Computed values

| Compound | Symmetry | Case | experimental value | Method | Remark | Result |
|---|---|---|---|---|---|---|
| InV4Cu3O12 | Im-3 | - | - | mTASK | - | computed band gap 0.00 eV |
| ZnH12TeO9 | R3 | at 3 GPa | - | PBEsol | - | effective mass of electrons 1.63 m0 |
| Cr1 S1 | #194 | - | volume = 14.81 Å³/atom (diffraction) | HSEsol | not the ground state | mean atomic volume 16.2 Å^3/atom |
| Ag1 Mg1 Rb1 Te2 | #119 | - | - | PBEsol+D3(BJ) | - | lowest q = 0 optical phonon frequency ν_opt (minus sign if imaginary) 60.67 cm⁻¹ |
| ZrNi2Si2 | I4/mmm | +2.25% shear strain between [100] and [001] | - | r2SCAN | - | computed band gap 0.00 eV |
| Li3 Mg1 O1 | #221 | - | - | HSEsol+SOC | - | νH 0.333; aggregate compressional wave velocity VP 6.287 km s⁻¹; transverse acoustic velocity vT in polycrystalline form 3.149 km s⁻¹; θD from the mean sound velocity 441.8 K |
| Ge1 N1 Ti2 | #194 | strained +6.75% in shear between [0001] and [1-100] | - | r2SCAN | - | electronic density of states near the Fermi level (within about 0.2 eV) 0.507 states/eV per atom; strain energy per atom 23.41 meV per atom; shearing stress 8.590 GPa |
| C4 Cr2 Ta1 Ti1 | #166 | - | - | PBEsol | - | enthalpy of formation -0.32 eV/atom |